Simulation summary

According to WC, AuAsTe4 [C2/m] (+0.75% uniaxial strain along [100]) has a V/N of 26.9 Å^3/atom.
At the SevenNet-0 (machine-learned potential) level, Ni3PdSi4 [Amm2] (+2% equibiaxial strain in (100)) shows a V/N of 12.4 Å^3/atom.
According to PET-OMAD-S (machine-learned potential), SnPbGe7Si [Cm] has a V/N of 25.2 Å^3/atom.
At the DFT-HSE06 level, AlNiCoNb [F-43m] (external pressure of 6 GPa) (remark: doubtful) shows a V/N of 13.0 Å^3/atom.
At the SCAN+rVV10 level, ZrTe2S [P21/m] shows a V/N of 25.9 Å^3/atom.
According to SevenNet-l3i5 (machine-learned potential), ordered In0.4Al0.6P0.8Sb0.2 [R3m] has a V/N of 24.8 Å^3/atom.
According to rVV10, HgAcO6I [P312] has a V/N of 16.2 Å^3/atom.
At the r2SCAN+rVV10 level, W3MnB8 [Fmmm] (remark: not the ground state) shows a V/N of 8.6 Å^3/atom.
Experiment gives YTaO4 (P2/c) at ambient pressure a volume of 12.21 Å³/atom (diffraction). At the DFT-r2SCAN level, M-yttrium tantalate (external pressure of 4.5 GPa) shows a V/N of 11.9 Å^3/atom.
At the DFT-r2SCAN level, ZnSrBaAs2 [Cmc21] shows a V/N of 28.9 Å^3/atom.
According to WC, Mo2CSi [Pmm2] has a V/N of 12.7 Å^3/atom.
According to rVV10, Hf2ZrSnS8 [C2/m] has a V/N of 23.2 Å^3/atom.
According to DFT-HSE06, Ni2VIn3Se6 [P-62m] has a V/N of 22.1 Å^3/atom.
At the DFT (LDA) level, AgYS2 [P2/m] shows a V/N of 21.5 Å^3/atom.
In the lab, unstrained Fe (Im-3m) shows a volume of 11.77 Å³/atom (300 K, diffraction). According to DFT-PBEsol, A15 iron (-1.2% equibiaxial strain in (001)) has a V/N of 10.7 Å^3/atom.
According to DFT-PBEsol, ZnCuAs [P63mc] (+1.6% equibiaxial strain in (11-20)) has a V/N of 17.8 Å^3/atom.
According to BEEF-vdW, In6Au2AgNi3 [R-3] has a V/N of 21.2 Å^3/atom.
Measurements on GaCo (Pm-3m) at ambient pressure find a volume of 11.92 Å³/atom (diffraction). According to SG4, B2 GaCo (external pressure of 3 GPa) has a V/N of 11.3 Å^3/atom.
At the DFT (LDA) level, cubic cesium calcium chloride shows a V/N of 28.9 Å^3/atom.
At the PBEsol+D3 level, InAl3Sb4 [Pmm2] (-0.8% uniaxial strain along [100]) shows a V/N of 30.1 Å^3/atom.
According to PET-OMat-S (machine-learned potential), Pd4PtAg4 [I4/mmm] (+2% uniaxial strain along [001]) has a V/N of 16.4 Å^3/atom.
According to PET-MAD-S 1.6 (machine-learned potential), ordered Ta1.5Nb2.5Pt [Amm2] has a V/N of 17.5 Å^3/atom.
At the DFT-HSE06 level, Sn5GeSi3C3 [Cm] shows a V/N of 20.3 Å^3/atom.
Experimentally, unstrained YSi2 (P6/mmm) has a volume of 17.53 Å³/atom (diffraction). According to DFT-HSE06, hexagonal yttrium disilicide (uniaxial [0001] strain of +1.6%) has a V/N of 19.0 Å^3/atom.
At the r2SCAN+D3(BJ) level, SnZrHfS6 [Cm] shows a V/N of 22.9 Å^3/atom.
According to DFT-r2SCAN, RhMo2 [Cmme] has a V/N of 15.1 Å^3/atom.
At the DFT-PBEsol level, CoVCrSi [F-43m] shows a V/N of 11.1 Å^3/atom.
At the DFT (LDA) level, MoSSe [Cm] shows a V/N of 18.3 Å^3/atom.
According to SevenNet-0 (machine-learned potential), GaZnMgAgS4 [I-4] has a V/N of 21.9 Å^3/atom.
According to PET-OMat-S+D3(BJ) (machine-learned potential), SbNTe [P21/c] (+2% equibiaxial strain in (001)) (remark: doubtful: it relaxed to a cell whose proportions differ from the given one's by over 8%) has a V/N of 34.5 Å^3/atom.
According to MS-B86bl, AuCuSb4 [Fdd2] has a V/N of 24.3 Å^3/atom.
At the SCAN level, SnPb3SeTe3 [P4/mmm] (+3% equibiaxial strain in (001)) shows a V/N of 34.4 Å^3/atom.